strained cells' stresses (r2SCAN) run on Au3InO6 [C2/m, no. 12] finished: longitudinal modulus M passed to AMSET = 160 GPa
an optimally tuned hybrid (PBE-based) run on CsIn5(TeO3)4Br8 [P1] finished: tuned short-range Hartree–Fock exchange fraction = 44.7 %, quadratic spread of the Wannier function used to tune the functional = 1.72 Å²
r2SCAN+rVV10 run on Ca2HgAsP [Cmc21, no. 36] finished: magnetic moment = 0.0 μB/atom
HSE run on Cs2Si2O3Se2 [P-43m] finished: average volume per atom = 32 A^3/atom
r2SCAN+U run on Y2Ni2O7 (110) surface [Fd-3m, no. 227], no spin finished: surface formation energy = 2.0 J/m2
r²SCAN run on calcite-type ScBO3 [R-3c] finished: modulus of elasticity in shear = 86 GPa, modulus of elasticity = 222 GPa
r2SCAN+U run on nickel niobate [P42/mnm, no. 136] finished: lowest optic-mode frequency ω_opt,min = -101 1/cm
r²SCAN run on Co9SnGe8 [P-6m2] finished: ΔEf = -0.1 eV per atom
r²SCAN run on LaAuO2 [P63/mmc, no. 194] finished: bulk modulus B = 106 GPa
r²SCAN run on Ge5S6 [F-43m] finished: modulus of elasticity in shear = 22 GPa, modulus of elasticity = 53 GPa
DD-r2SCANH with spin-orbit coupling run on PbSb2O6 [P-31m] finished: calculated E_gap = 4.2 eV [expt.: band gap = 3.54 eV (powder, UV-vis diffuse reflectance)]
r2SCAN+rVV10 with independent particles and HSE06's gap, at 589 nm run on TiWMoO8 [P21, no. 4], gap: HSE06, wavelength: 589, thickness: 500 finished: sub-direct-gap refractive index n(589 nm) = 2.55, double refraction at 589 nm (if that is longer than the direct-gap wavelength) = 0.214
r2SCAN+rVV10 run on Ag3AuSb4Te4 [Pc, no. 7] finished: ΔEf = 0.0 eV per atom
r²SCAN run on TlAlSiO4 [R3c, no. 161] finished: average volume per atom = 17 A^3/atom [expt.: TlAlSiO4 (P21/c): volume = 15.04 Å³/atom (diffraction)]
r2SCAN+rVV10 run on Cs2Nb(O2)F5 (331) surface [Fmm2, no. 42] finished: surface formation energy = 0.2 J/m2
r²SCAN run on LiYSnBi [P4/nmm, no. 129] finished: crystal density = 6.97 g cm⁻³, formation energy with respect to competing phases = 70 meV atom⁻¹, cohesive energy = 3.49 eV per atom, DOS(EF) = 0.44 per eV per atom
r²SCAN run on PdVO2 [R-3m, no. 166] finished: crystal density = 6.94 g cm⁻³, formation energy with respect to competing phases = 165 meV atom⁻¹, cohesive energy = 5.43 eV per atom, DOS(EF) = 0.29 per eV per atom
r²SCAN run on Hf6O [R-3], (11-26) surface finished: surface formation energy = 2.1 J/m2
HSE run on Pb5Cu2Se6 [Cm, no. 8] finished: magnetic moment = 0.0 μB/atom
HSE run on MgSi2O5 [P2/c] finished: calculated min. direct gap = 6.88 eV
r²SCAN run on Na8CaPd [Cmcm], (010) surface finished: surface formation energy = 0.2 J/m2
DD-r2SCANH with spin-orbit coupling run on zinc-blende ZnS [F-43m] finished: bandgap difference (lowest direct − fundamental, DD-r2SCANH) = 0.00 eV
r²SCAN run on FeCoB (131) surface [Fmmm, no. 69] finished: work function φ = 4.7 eV
HSE run on Mg2Hg2Te3I2 [I-4m2, no. 119] finished: calculated E_gap = 1.6 eV
Boltzmann equation in r2SCAN+rVV10 run on Sb4Te2Se [P-3m1, no. 164], temperature: 300 (remark: without scattering by electrons; metallic, and in good metals electrons carry most of the heat; the lattice part leaves out scattering by electrons, so may be too high) finished: orientation-averaged phonon thermal conductivity at 300 K from r²SCAN Boltzmann transport calculations = 2.99 W/mK, minimum principal component of κph(300 K) from the BTE at the r²SCAN level = 0.36 W/mK, ratio of the largest to the smallest principal lattice thermal conductivity at 300 K in r2SCAN with van der Waals interactions = 12.0
a photodiode's simulation (drift-diffusion, with HSE06's gap and AMSET on r2SCAN's bands) run on NaBiO2 [C2/c, no. 15], wavelength: 430, thickness: 400, diameter: 20, bias: 0.8, gap: HSE06, bands: semilocal finished: bandwidth (BW) as a photodiode = 12.73 GHz, QE at 430 nm = 71 %, bandwidth-efficiency product (BEP) = 8.99 GHz, saturation photocurrent density = 4379.2 A/cm²
Meep, on r2SCAN run on manganese tetraboride [P63/mmc, no. 194] finished: wire-grid polarisation extinction ratio for 365 nm light = 25.5 dB, wire-grid polarizer transmittance at 365 nm = 67 %
HSE run on BaAg2GeTe4 [I-42m] finished: magnetic moment = 0.0 μB/atom
at 0 K, r2SCAN run on SrCaTa3NbSi8O28 [P1, no. 1] finished: maximum rij^S = 42.82 pm/V, maximum ratio of clamped n³r to the dielectric constant in the field direction = 11.07 pm/V, constant-strain EO figure of merit n³r in the most favorable direction = 261.3 pm/V
a learned potential, harmonic, on a structure that the potential relaxed and DFT didn't run on vanadium dioxyfluoride [Pmma, no. 51] finished: minimum optical mode frequency at Γ from a machine-learning force field (MLFF, imaginary modes negative) = -453 1/cm, ML-potential frequency of the top Gamma-point phonon excluding the LO shift = 1027 1/cm, lowest phonon frequency at cell-doubling wavevectors from a machine-learning potential (negative if imaginary) = -457 1/cm, wavenumber of the largest imaginary mode from a machine-learned force field (written as negative, 0 if absent) = -457 1/cm, highest phonon frequency from a machine-learned interatomic potential = 1130 1/cm
r²SCAN run on In3SnO6 [R-3, no. 148] finished: rms electron velocity at the Fermi level = 8.89 10⁵ m/s, plasma frequency for light polarized along a = 3.62 eV, plasma energy along the b direction = 3.62 eV, ħω_p,c = 3.51 eV
r²SCAN run on BiAlTeO6 [P312, no. 149] finished: magnetic moment = 0.0 μB/atom